Computed values

monoclinic PdSiS4 [C2/m] by HSE06+D3(BJ) => theoretical minimum direct band gap 1.529 eV
half-Heusler HfPtGe [F-43m], +3.6% uniaxial strain along [001] by rSCAN => theoretical minimum direct band gap 1.356 eV
rutile SnO2, -2.4% (100) biaxial strain by r2SCAN+SOC => theoretical minimum direct band gap 2.098 eV; vs expt.: unstrained SnO2 (rutile, P42/mnm): band gap = 3.8 eV (powder, UV-vis-NIR diffuse reflectance)
orthorhombic ordered Ge1.5Si1.5C [Pmm2], pressure: 6 GPa by DFT-HSE06 (remark: doubtful) => theoretical minimum direct band gap 0.329 eV
rhombohedral Al5As3Bi2 [R3m], constrained to the Al5As3Sb2 lattice by DFT-r2SCAN => theoretical minimum direct band gap 0.443 eV
monoclinic Zn3HfTi2N6 [C2/m] by RS-DDH => theoretical minimum direct band gap 1.865 eV
NaLiZnSnSe4 [Pc] by DD-r2SCANH => theoretical minimum direct band gap 3.072 eV
hexagonal Sc2TeSeH2 [P-6m2] by MS2 => theoretical minimum direct band gap 1.101 eV
Zn2SiO4-III [Pnma], +4.5% shear strain between [001] and [010] by DD-RSH-CAM => theoretical minimum direct band gap 7.066 eV; vs expt.: unstrained Zn2SiO4 (willemite, R-3): band gap = 5.4 eV
monoclinic Sr2BaPbTe4 [P2/m] by HLE16 => theoretical minimum direct band gap 2.729 eV
zinc-blende BeS [F-43m] by r2SCAN+D3(BJ)-ATM => theoretical minimum direct band gap 6.222 eV
stannite Cu2ZnSnS4 by N12 => theoretical minimum direct band gap 0.417 eV
monoclinic Cu2SiS3, uniaxial [001] strain of +3.6% by PBE0 => theoretical minimum direct band gap 2.914 eV, strain-induced change in total energy 7.337 meV per atom, uniaxial tensile stress (negative in compression) 3.698 GPa; vs expt.: unstrained Cu2SiS3 (Cc): band gap = 2.56 eV (powder)
rhombohedral In2O3 [R-3], [11-20]–[1-100] shear strain: +1.5% by DFT-HSE06 => theoretical minimum direct band gap 2.733 eV; vs expt.: unstrained In2O3 (cubic, Ia-3): band gap = 2.8 eV
15R-ZnS, +3% (0001) biaxial strain by mBEEF (remark: doubtful: a label or description may not fit the structure that was computed) => theoretical minimum direct band gap 2.809 eV; vs expt.: ZnS (sphalerite, F-43m): band gap = 3.8 eV (p-type)
tetragonal ordered Sc0.875Ga0.125N [I4/mmm] by HSEsol => theoretical minimum direct band gap 1.053 eV